Computed values

* orthorhombic CrAg2OF4 in Cmc21, #36: PBE+U largest spin moment on one atom 2.610 μB
* MnS in I-4m2: SCAN largest spin moment on one atom 4.252 μB [experimental value: MnS (α, Fm-3m): ordered moment 5 μB (for Mn, 4.2 K)]
* RbV4O8 in Cm: PBE+U largest spin moment on one atom 1.850 μB
* η-carbide Mn3Mo3C: PBE largest spin moment on one atom 0.730 μB
* TiCo in Pm-3m, at 12 GPa: r2SCAN (remark: doubtful) largest spin moment on one atom 1.250 μB
* Mn2PCl in P3m1, spins ferromagnetic: HSE06 largest spin moment on one atom 4.148 μB
* orthorhombic AgMn5F12 in Cmmm, #65: PBE+U largest spin moment on one atom 4.680 μB
* grattarolaite (Fe3PO7): PBE (remark: not the ground state) largest spin moment on one atom 3.957 μB [experimental value: ordered moment 4.14 μB (rhombohedral, for Fe, neutron powder diffraction)]
* cubic SnAuGd in F-43m, #216: HSE06 largest spin moment on one atom 6.902 μB
* rhombohedral AlInCo4Fe2 in R-3m, #166: LDA largest spin moment on one atom 2.862 μB
* tetragonal MnCdTe2 in I-42d, #122: PBE largest spin moment on one atom 4.154 μB
* ReCu2Br6, two-dimensional (2D) nanosheet: PBEsol largest spin moment on one atom 1.975 μB
* trigonal AlFe2F9 in P-3m1, #164: r2SCAN largest spin moment on one atom 4.280 μB
* monoclinic V2TlRbO6 in Pm, #6: PBE+U largest spin moment on one atom 0.000 μB
* tetragonal vanadium(IV) oxide (VO2) in I4/m, #87, at 15 GPa: HSE03 largest spin moment on one atom 0.769 μB
* VPbO4 in Cmmm, on the lattice of VSnO4: PBEsol largest spin moment on one atom 0.865 μB